| Crystal | Symmetry | System | Functional | Remark | Computed E_gap [eV] | measured |
|---|---|---|---|---|---|---|
| B2 ruthenium aluminide | Pm-3m | -2% biaxial strain in the (001) plane | DFT-PBEsol | - | 0.00 | unstrained RuAl (Pm-3m): band gap = 0 eV (metallic, no gap) |
| TaTi4C5 | I4/mmm | +0.8% biaxial strain in the (100) plane | DFT-PBE | - | 0.00 | - |
| Sb2Se2Te | R-3m | -1% biaxial strain in the (0001) plane | DFT-HSE06 | - | 0.44 | - |
| GeSi7C8 | Pm | on the lattice of SnSi7C8 | GFN1-xTB (tight binding) | - | 2.46 | - |
| NiCu2Al | R-3m | +2.25% uniaxial strain along [0001] | vdW-DF-cx | - | 0.00 | - |
| InBN2 | R3m | - | HSE06@PBE | - | 1.81 | - |
| α-Hg2MoO4 | C2/c | +1.6% uniaxial strain along [001] | r²SCAN+rVV10 | - | 1.83 | - |
| NbTi3Si2Ge2 | Pmmm | +2% uniaxial strain along [001] | DFT (LDA) | - | 0.00 | - |
| Nb5VN3 | Cm | +1.5% biaxial strain in the (001) plane, other dimensions held | DFT-PBE | - | 0.00 | - |
| Mg2ZnO3 | Pmmm | - | GW (G0W0@PBE) | - | 4.38 | - |
| CoNi6Al | P4/mmm | - | revTPSS | - | 0.00 | - |
| BiSbSe3 | - | nanosheet | DFT-PBE | - | 0.65 | - |
| GeSiO4 | C2 | C2 order with 75% unlike pairs | HSE06@PBE | - | 6.21 | - |
| NaCuSc2Te4 | P4/mmm | - | DFT-PBEsol | - | 0.00 | - |
| Co3NiSi8 | Cmmm | at 5 GPa | DFT-PBE | - | 0.00 | - |
| α-gallia | R-3c | +1% biaxial strain in the (0001) plane | HSE06@PBE | - | 4.21 | unstrained Ga2O3 (α, corundum, R-3c): band gap = 5.1 eV |
| Cs2Sn2Br3I3 | Cmmm | - | DFT (LDA) | doubtful: the gap is so narrow that the bands may be crossed or inverted | 0.10 | Cs2Sn2Br3I3 (alloy, Pm-3m): band gap = 1.56 eV (diffuse reflectance) |
| lithium hexafluorophosphate (LiPF6) | R-3 | - | HSE06@PBE | - | 10.44 | - |
| TaW2MoS8 | P-6m2 | -1% biaxial strain in the (0001) plane | PBE+D3(BJ) | - | 0.00 | - |
| c-hafnium dioxide | - | - | DFT (LDA) | - | 3.62 | HfO2 (monoclinic, P21/c): band gap = 5.54 eV (single crystal, optical measurement quoted from earlier work) |
| Ge2Sc2Te5 | P-3m1 | - | optB88-vdW | - | 0.76 | - |
| SiGe7 | P-43m | +1.6% biaxial strain in the (111) plane, other dimensions held | DFT-PBEsol | - | 0.00 | - |
| ScAs | Fm-3m | on the lattice of YAs | DFT-PBEsol | - | 0.00 | unstrained ScAs (Fm-3m): band gap = 0 eV (metallic, no gap) |
| WSeTe | - | nanosheet, -2% biaxial strain in its plane | PBE0@PBE | - | 2.55 | - |